Cs4Pd2SeTe3 [#12], ordered Cm structure with 0% unlike-atom pairs by DFT-HSE06 => D_calc 5.387 g cm⁻³, mean distance to the closest neighbouring atom 2.925 angstrom, cell length a 14.05 angstrom, unit-cell edge length b 8.052 angstrom, c-axis lattice parameter 13.15 angstrom, angle between the a and c axes of the conventional cell 90.37 °
B2NSb [#156] by rev-vdW-DF2 => average DOS within approximately ±0.4 eV of the Fermi level 0.225 states/eV per atom
AgAu2Ba4Bi [#160], ordered R3m structure with 75% unlike-atom pairs by GAM (remark: doubtful: it includes the strain energy of another functional's geometry) => energy relative to the R-3m ordering -2.148 meV atom⁻¹
TaZn7 [#225], uniaxially strained by +3% along [111] by OFR2 => computed energy band gap 0.00 eV
P2Sc3Sn [#194] by DFT-r2SCAN => bulk elastic modulus 86 GPa
Co2InMnN [#123] by PBEsol+SOC => average DOS within approximately ±0.2 eV of the Fermi level 1.199 states/eV per atom, highest spin moment of any atom 1.423 Bohr magnetons, largest orbital moment magnitude on any atom 0.040 Bohr magnetons
BeZn5Se2Te4 [P3m1] by PBEsol0 => computed energy band gap 2.31 eV
CoRuSc4 [#123] by BLYP => average DOS within approximately ±0.2 eV of the Fermi level 0.732 states/eV per atom, spin polarization near the Fermi level -2.52 %, highest spin moment of any atom 0.644 Bohr magnetons
Co2Hf2InIr2Zn [#115] by DFT-PBEsol => V/N 15.2 Å³/atom
CaH2 (calcium hydride) [#225], biaxially strained by -1% in the (001) plane by DFT-r2SCAN => V/N 13.1 Å³/atom [measured: unstrained CaH2 (Pnma): volume = 12.23 Å³/atom (293 K, diffraction)]
LaLuO3 (lanthanum lutetium oxide) [#156] by DFT-r2SCAN => bulk elastic modulus 136 GPa
CoNi4 [#87] by HSE12 => computed energy band gap 0.00 eV
GaKS4Sn [#82] by DFT-r2SCAN => hole effective mass m_h* harmonically averaged over directions 1.260 m₀, Voigt–Reuss–Hill shear modulus 11.11 GPa, Young's modulus E in the Hill approximation 28.40 GPa, elastic stiffness constant C11 47.22 GPa, elastic stiffness constant C12 12.56 GPa
layered lithium chromium oxide, uniaxially strained by +0.8% along [0001] by MACE-MPA-0 (machine-learned potential) (remark: not the ground state; without LO-TO splitting) => top zone-centre optical mode 510 cm⁻¹ [measured: unstrained LiCrO2 (R-3m): highest zone-centre phonon = 589 cm⁻¹ (powder, Raman scattering at ambient conditions)]
MoSe2 [P-6m2], at 2 GPa by AK13 => hole effective mass m_h* harmonically averaged over directions 1.032 m₀, optical transition energy (median) 3.671 eV [measured: MoSe2 (phase not stated): hole mass = 0.67 m_e (monolayer, spin-resolved, lighter of two spin-split valence bands)]
C4Br4S3 [P-1] by HISS+SOC => computed min. direct gap 3.008 eV